First-principles data

When ScRu (Pm-3m) at ambient pressure is measured, the volume is 16.43 Å³/atom (diffraction).
Q: What does GGA-PBE give for CsCl-type ScRu (at 12 GPa)?
A: The mean atomic volume is 15 Å^3/atom.

Task: estimate the PET-OMAD-S (machine-learned potential) result for AlInSb2 (P-4m2).
Answer: mean atomic volume 32 Å^3/atom

Task: estimate the GGA-PBEsol result for Sn2Ge3SSe4 (#8) (-0.5% isotropic strain within the (001) plane).
Answer: mean atomic volume 23 Å^3/atom

Experimentally, Ti (P63/mmc) has a volume of 17.66 Å³/atom (diffraction).
Task: estimate the EAM (force field) result for Ti (Fm-3m).
Answer: mean atomic volume 18 Å^3/atom